CHGNet 0.3.0 (machine-learned potential) run on epsilon-bismuth oxide, biaxially strained by -2.4% in the (001) plane (remark: doubtful: it relaxed to a cell whose proportions differ from the given one's by over 8%) finished: strain energy = 4.376 meV/atom, direction-averaged in-plane stress σ_ip (positive for tension) = -1.493 GPa
PBEsol+DMFT run on intermetallic CrRh6Pt [P4/mmm, tetragonal] finished: largest screened d-shell local moment in the paramagnetic phase = 0.960 μB, largest equal-time local magnetic moment of any d shell = 2.329 μB, m*/m_band = 1.359
PET-OMat-S (machine-learned potential) run on intermetallic CeFe2Zn3 [P6/mmm, hexagonal] finished: maximum zone-centre vibrational frequency of the computational cell = 294.0 1/cm
BLYP run on HfRu3C (hafnium ruthenium carbide) [Pm-3m, cubic], biaxially strained by -1.6% in the (110) plane finished: theoretical band gap = 0.00 eV
r2SCAN run on Tm2PdPtAs2 (thulium palladium platinum arsenide) [P-4m2, tetragonal] finished: mean atomic volume = 21.2 Å³/atom
r2SCAN run on CsScS2 (cesium scandium sulfide) [P63/mmc, hexagonal], under 1.5 GPa pressure finished: electron effective mass m* = 0.56 m0
HSE06 run on Pb3Mg5S8 (lead magnesium sulfide) [P3m1, trigonal] finished: theoretical min. direct gap = 1.898 eV
r2SCAN run on V4N (vanadium nitride) [Pm-3m, cubic] finished: mean atomic volume = 12.0 Å³/atom
GW (G0W0@r²SCAN) run on SiSe2 (silicon diselenide) [P21/c, monoclinic] finished: theoretical min. direct gap = 4.031 eV
HSE06 run on USbAsO6, nanosheet, biaxial in-plane strain ε = +2% finished: ⟨d_NN⟩ = 1.822 angstrom, out-of-plane distance between the outermost atoms = 3.371 angstrom, shortest U–neighbor distance in the first coordination shell = 1.744 angstrom, maximum first-shell bond length around uranium = 1.753 angstrom
LDA run on Ca2AlNbO6 (calcium aluminum niobium oxide) [Fm-3m, cubic] finished: ν (Hill average) = 0.259, polycrystalline P-wave velocity = 8.851 km s⁻¹, shear sound speed (polycrystalline) = 5.047 km s⁻¹, θ_D from elastic constants = 753.7 K
PBEsol run on PbZnSe2 [P4/mmm] finished: near-Fermi-level density of states (DOS, window half-width ≈ 0.2 eV) = 0.224 states/eV per atom, avg. Fermi velocity v_F = 7.203 10⁵ m/s
PBEsol run on intermetallic Mn3FeNi4 [P4/mmm, tetragonal] finished: single-crystal elastic constant C11 = 260.7 GPa, single-crystal elastic constant C12 = 79.76 GPa, single-crystal elastic constant C13 = 180.0 GPa, single-crystal elastic constant C33 = 224.4 GPa, single-crystal elastic constant C44 = 124.1 GPa, ν (Hill average) = 0.340
HISS run on intermetallic IrNi [I41/amd, tetragonal] finished: near-Fermi-level density of states (DOS, window half-width ≈ 0.2 eV) = 0.632 states/eV per atom, avg. Fermi velocity v_F = 5.031 10⁵ m/s
r2SCAN run on orthorhombic iron tetraboride, under uniaxial strain of +3% in the [010] direction finished: a-axis lattice constant = 4.481 angstrom, unit cell dimension b = 5.411 angstrom, unit-cell parameter c = 2.978 angstrom, ρ = 4.557 g cm⁻³, ⟨d_NN⟩ = 1.781 angstrom, shortest Fe–neighbor distance in the first coordination shell = 2.007 angstrom [lab value: FeB4 (orthorhombic Pnnm): a = 4.579, b = 5.298, c = 2.999 Å (single crystal X-ray diffraction, on the paper's own axes)]
PET-OMat-S (machine-learned potential) run on cubic potassium hexachlorostannate, biaxially strained by +1% in the (001) plane finished: strain energy = 0.294 meV/atom, direction-averaged in-plane stress σ_ip (positive for tension) = 0.161 GPa